Computed values

Q: What does PBEsol give for N-melilite La₂Si₃N₄O₃?
A: The atomic volume is 12.8 Å^3/atom.

Q: What does PBE give for Sr (Im-3m)?
A: The atomic volume is 53.8 Å^3/atom.
In experiments on Sr (Fm-3m), the volume is 56.32 Å³/atom (diffraction).

Q: What does r2SCAN give for LaY (P3m1)?
A: The atomic volume is 35.2 Å^3/atom.

Q: What does LDA give for rutile-type SiO₂?
A: The atomic volume is 7.7 Å^3/atom.
In the lab, SiO2 (P42/mnm) shows a volume of 7.77 Å³/atom (300 K, diffraction).

Q: What does r2SCAN give for Pt₃CoSi₄ (P2₁/m)?
A: The atomic volume is 14.1 Å^3/atom.

Q: What does PBEsol give for alpha-Ga₂O₃ (R-3c)?
A: The atomic volume is 9.7 Å^3/atom.
As measured, Ga2O3 (C2/m) has a volume of 10.44 Å³/atom (273 K, diffraction).

Q: What does PBEsol give for MgSn2Zn9O12 (P31m)?
A: The atomic volume is 12.8 Å^3/atom.

Task: estimate the PET-OMat-S (machine-learned potential) result for Ta₂Nb₃CN₄ (I4/mmm).
Answer: atomic volume 11.1 Å^3/atom